Simulation summary

1. Sr₂LaTaO₆ (strontium lanthanum tantalum oxide) [#148]: hybrid DFT (HSE06) density 6.456 g/cm³, mean distance to the nearest neighbour 2.137 Å, lattice constant a 6.052 Å, lattice constant c 14.38 Å, mean distance from the Sr site to its 6 nearest neighbours 2.628 Å
2. La5Ga3 [P63/mcm]: DFT (r2SCAN) formation energy -0.5 eV/atom
3. Nb₂Rh₂AlSb (niobium rhodium aluminum antimonide) [#122], on the lattice of Nb2Rh2InSb: hybrid DFT (HSE06) mean distance to the nearest neighbour 2.611 Å, mean distance from the Al site to its 10 nearest neighbours 2.878 Å
4. ordered Zr₀.₅Ti₃.₅AuAg [#107], +2.25% biaxial strain in the (001) plane, other dimensions held: LAK density of states within about 0.4 eV of the Fermi level 0.641 states/eV per atom
5. chalcopyrite magnesium germanium diarsenide, -1.2% biaxial strain in the (100) plane: SevenNet-l3i5+D3(BJ) (machine-learned potential) energy relative to the unstrained cell 1.233 meV/atom, mean in-plane stress, positive in tension -0.681 GPa
6. C₄H₄N₂O₃ [#2], at 3 GPa: HSE06+D3 volume 8 Å³/atom [experiment: C4H4N2O3 (P-1) at ambient pressure: volume 9.08 Å³/atom (150 K, diffraction)]
7. ordered Mg₀.₅Zn₀.₅O [#33]: PBEsol+D3(BJ) (remark: doubtful: it includes the strain energy of another functional's geometry) formation energy -2.1 eV/atom
8. La₅Nb₂O₁₂ (lanthanum niobium oxide) [#12], +0.75% uniaxial strain along [100]: DFT-PBEsol calculated band gap 0.0 eV